TaO$_{2}$ [No. 164] by rVV10 → mean atomic volume 12.8 Å3/atom; vs lab value: TaO2 (I41/a): volume 11.31 Å³/atom (diffraction)
TaMoW$_{2}$ [No. 225] by HISS (remark: without LO-TO splitting) → top zone-centre optical mode 239 cm-1